DFT results

Within DFT (r2SCAN), Sc₂WFeOs₄B₂ (P4/mbm) is found to have a formation energy per atom of -0.46 eV atom⁻¹. Within r2SCAN+rVV10, ZnSnSiO₅ (Pnma) is found to have a formation energy per atom of -2.26 eV atom⁻¹. Li₂IrTeSe₅ (P-1) was studied in DFT (r2SCAN), where its formation energy per atom equals -0.58 eV atom⁻¹. MgAuScSiS₄ (P1) was studied in r2SCAN+rVV10, where its formation energy per atom equals -1.27 eV atom⁻¹. Ag₃B₂ (P-1) was studied in DFT (r2SCAN), where its formation energy per atom equals 0.07 eV atom⁻¹. Within r2SCAN+U, CrRh₃O₆ (P2₁/c) is found to have a formation energy per atom of -1.32 eV atom⁻¹. Zr(HPO4)F2 (P2) was studied in DFT (r2SCAN), where its formation energy per atom equals -2.84 eV atom⁻¹. Within DFT (r2SCAN), Nb5V2N8 (Cmcm) is found to have a formation energy per atom of -1.24 eV atom⁻¹. HoMnPS (Pnma) was studied in r2SCAN+rVV10, where its formation energy per atom equals -1.51 eV atom⁻¹. Ti₃Nb₂Sb (P-3) was studied in DFT (r2SCAN), where its formation energy per atom equals -0.28 eV atom⁻¹. Within DFT (r2SCAN), Ta₂NiH₃ (Fd-3m) is found to have a formation energy per atom of -0.08 eV atom⁻¹. Within DFT (r2SCAN), Ti₂FeRu (Fm-3m) is found to have a formation energy per atom of -0.51 eV atom⁻¹. Within DFT (r2SCAN), MgBO2F (Pbca) is found to have a formation energy per atom of -3.06 eV atom⁻¹. CaNiSi₂O₆ clinopyroxene was studied in r2SCAN+U, where its formation energy per atom equals -2.88 eV atom⁻¹. Within DFT (r2SCAN), Mn₃Zn₂Ge₅ (Cmcm) is found to have a formation energy per atom of 0.01 eV atom⁻¹. Within DFT (r2SCAN), NaSb₅O₁₂ (R3m) (treated as non-magnetic) is found to have a formation energy per atom of -1.49 eV atom⁻¹. Within DFT (r2SCAN), YPdSbO₅ (P2₁/c) (treated as non-magnetic) is found to have a formation energy per atom of -2.02 eV atom⁻¹. Within DFT (r2SCAN), Ca₂LaGaS₅ (Pnma) is found to have a formation energy per atom of -2.01 eV atom⁻¹. Within DFT (r2SCAN), Zr₃Ta₁₄Mn₁₃ (P4/mmm) is found to have a formation energy per atom of -0.09 eV atom⁻¹. CeMnCl3F3 (Cc) was studied in r2SCAN+U, where its formation energy per atom equals -2.75 eV atom⁻¹. FeMoO₃ (C2/m) was studied in hybrid DFT (HSE06), where its formation energy per atom equals -1.70 eV atom⁻¹. GeV2O4 (Fd-3m) was studied in DFT (r2SCAN), where its formation energy per atom equals -2.14 eV atom⁻¹. Within DFT (r2SCAN), Hf5Ti2B2 (C2/m) is found to have a formation energy per atom of -0.29 eV atom⁻¹. β-MoB (Cmcm) (no spin) was studied in DFT (r2SCAN), where its formation energy per atom equals -0.51 eV atom⁻¹. Measurements on MoB (I41/amd) find a formation enthalpy of -104 kJ/mol (at 298 K).